KScO2 (P63/mmc) by hybrid DFT (HSE06) => computed band gap 5.49 eV
CuAu-ordered GaAlAs<sub>2</sub> by r2SCAN+rVV10 => density 4.52 g/cm³, energy above competing phases 4 meV/atom, cohesive energy 3.74 eV/atom
Co<sub>3</sub>NiAs<sub>8</sub> (Cm) by DFT (r2SCAN) => net magnetic moment 0.00 μB/atom
Ba<sub>2</sub>Cu<sub>3</sub>O<sub>6</sub> (P42<sub>1</sub>2) by DFT (r2SCAN) => density 5.51 g/cm³, energy above competing phases 38 meV/atom, cohesive energy 4.55 eV/atom
Pb<sub>3</sub>Ru<sub>3</sub>O<sub>10</sub> (I4<sub>1</sub>/amd) by DFT (r2SCAN) => formation energy -1.25 eV/atom
Ag<sub>2</sub>Ga<sub>2</sub>Te<sub>3</sub>Se(110) surface (C2) by r2SCAN+rVV10 => surface energy 0.42 J/m2
Ag<sub>2</sub>FeCrSe<sub>4</sub> (R3m) by DFT (r2SCAN) => computed band gap 0.00 eV
Rb3Pd9Ge4Si2 (Imma) by DFT (r2SCAN) => shear modulus 37 GPa, Young's modulus 99 GPa
Bi<sub>2</sub>Se<sub>3</sub> (Cmcm) by r2SCAN+rVV10 => volume 29.1 Å³/atom; vs lab value: Bi2Se3 (R-3m): volume 28.38 Å³/atom (diffraction)
LiCu2B3S6 (I-42d), (110) surface, against: water by r2SCAN+rVV10 => semilocal ionisation energy 5.31 eV, semilocal electron affinity 3.37 eV
monoclinic Ga2S3 (Cc) by hybrid DFT (HSE06) => computed least direct gap 3.08 eV, computed band gap with spin-orbit coupling 3.08 eV; vs lab value: band gap 2.8 eV
MgZr8Al2Pb3SnN4 (Pmn21), interstitial He by DFT (r2SCAN) => binding energy of one added He atom -0.39 eV, volume that one added He atom takes up 19.2 Å³, change of the cell's net moment with one He atom added 0.00 μB
LiMnO4 (Cmcm) by DFT (r2SCAN) => bulk modulus 32 GPa
Sr<sub>2</sub>RuSi (R3m) by r2SCAN+rVV10 => bulk modulus 37 GPa
InGaTe<sub>2</sub> (Pbca) by DFT (r2SCAN) => formation energy -0.45 eV/atom
Eu<sub>3</sub>Al<sub>2</sub>Si<sub>3</sub>O<sub>12</sub> (Ia-3d) by PBEsol with Hubbard-I f levels => computed gap in the Hubbard-I limit, where it is zero or a 4f level sets it 1.7 eV
Sr<sub>3</sub>Pt<sub>2</sub>Sb<sub>2</sub>I (R-3m) by r2SCAN+rVV10 => volume 29.9 Å³/atom
NiZr<sub>2</sub>N<sub>2</sub>Se<sub>2</sub>(10-17) surface (R-3m) by DFT (r2SCAN) => surface energy 0.95 J/m2
LiVSiO4 (Pnma) by hybrid DFT (HSE06) => computed least direct gap 3.06 eV, density 3.60 g/cm³, energy above competing phases 24 meV/atom
Mg<sub>3</sub>Se<sub>2</sub>S(100) surface (C2) by r2SCAN+rVV10 => surface energy 0.69 J/m2
ScNi<sub>3</sub> (P-4m2) by DFT (r2SCAN) => formation energy -0.38 eV/atom
NaAg3Ge2O6 (P6322), gap: HSE06, wavelength: 589, thickness: 500 by r2SCAN with independent particles and HSE06's gap => spread of the onset of absorption between polarisations 0.16 eV, absorption coefficient at 589 nm 0.01 per μm, limiting solar efficiency of a film 500 nm thick 4.6 %, electronic permittivity by independent particles 4.92
RbNbS<sub>2</sub>(0001) surface (P6<sub>3</sub>/mmc) by DFT (r2SCAN) => ionization energy 2.12 eV
Ag13Sb12O37 (R3) by DFT (r2SCAN) => volume 13.5 Å³/atom